Calculated properties

PET-MAD-S 1.6 (machine-learned potential) run on Cs2TiWBr6 in P-3m1 (remark: without LO-TO splitting) finished: highest phonon wavenumber at q = 0 (without LO–TO splitting) = 225 1/cm
optB88-vdW run on ordered Hf0.75Ti0.25N in R-3m, #166, (0001) biaxial strain, ε = +1% finished: D(E) averaged from about 0.2 eV below to about 0.2 eV above E_F = 0.333 states/eV per atom, E_strained − E_unstrained = 3.310 meV/atom, mean in-plane normal stress in the tension-positive convention = 4.455 GPa
PBE run on ordered CdTe0.5S0.5 in P-4m2, #115 finished: direction-averaged hole mass m_h (harmonic mean) = 0.159 m_e
PBEsol run on Hf1 O6 Sn1 Sr2 in C2/m, #12, under an applied pressure of 4 GPa (remark: without LO-TO splitting) finished: highest phonon wavenumber at q = 0 (without LO–TO splitting) = 811 1/cm
SevenNet-0 (machine-learned potential) run on Cd1 Pb3 S4 in Pmmm, #47 finished: K_0 = 54 GPa
r²SCAN run on LiPN2 in I-42d finished: effective mass of electrons = 0.45 m_e
SevenNet-0 (machine-learned potential) run on H6 Hf3 O4 Sn1 in Fm-3m, #225, under an applied pressure of 12 GPa finished: atomic volume = 10 A^3/atom
MACE-MPA-0 (machine-learned potential) run on C3 Ge2 Hf1 Si4 in P3m1, #156 (remark: without LO-TO splitting) finished: highest phonon wavenumber at q = 0 (without LO–TO splitting) = 795 1/cm
vdW-DF-cx run on Fe1 O3 Sb1 in P4mm, #99 finished: net magnetization = 0.0 μ_B/atom
PBE+D3 run on H-LaBO3 in P21/m finished: atomic volume = 13 A^3/atom; vs experiment: volume 12.86 Å³/atom (diffraction)
PBEsol run on O7 Ti2 Yb2 in Fd-3m, #227 (remark: doubtful) finished: direction-averaged hole mass m_h (harmonic mean) = 0.650 m_e
r²SCAN run on Ba2PbMoO6 in P4/mmm finished: D(E) averaged from about 0.2 eV below to about 0.2 eV above E_F = 0.270 states/eV per atom, spin polarisation in the vicinity of the Fermi level = 69.27 %, largest local spin magnetic moment μ_spin = 0.481 μ_B
PET-OMat-S (machine-learned potential) run on C1 Ga3 Ni9 in P4/mmm, #123 finished: ΔE_f = -0.2 eV per atom
LDA run on Al1 As2 Ga2 Sb1 in P3m1, #156 finished: modulus of rigidity (Hill average) = 37.53 GPa, modulus of elasticity (Hill average) = 94.37 GPa, stiffness matrix element C11 = 118.1 GPa, stiffness matrix element C12 = 40.60 GPa, stiffness matrix element C13 = 32.97 GPa, stiffness matrix element C33 = 134.7 GPa
PBEsol run on ScInSi2O7 in C2/c finished: total energy with respect to the C2-ordered phase = 0.725 meV/atom
PBEsol run on argutite (GeO2) finished: relative energy vs. the P3221 polymorph = -82.15 meV/atom